| compound | space group | theory | average volume per atom [Å^3/atom] | experiment |
|---|---|---|---|---|
| claudetite (As2O3) | P21/c | rVV10 | 15.8 | volume = 15.74 Å³/atom (diffraction) |
| Zr5Pb3 | P63/mcm | SCAN | 23.4 | volume = 23.04 Å³/atom (diffraction) |
| NaCl-type GdAs | - | r2SCAN | 25.6 | volume = 25.08 Å³/atom (diffraction) |
| K2CuGa3Se6 | C2/c | HSE06 | 26.8 | volume = 26.18 Å³/atom (293 K, diffraction) |
| CsInTe2 | C2/c | MS2 | 43.9 | volume = 42.56 Å³/atom (293 K, diffraction) |
| Ni2Si | Pnma | rev-vdW-DF2 | 10.9 | volume = 10.87 Å³/atom (diffraction) |
| Th3N4 | R-3m | PBE | 17.1 | volume = 16.96 Å³/atom (diffraction) |
| P-phase NaNbO3 | - | revPBE | 12.6 | volume = 11.92 Å³/atom (diffraction) |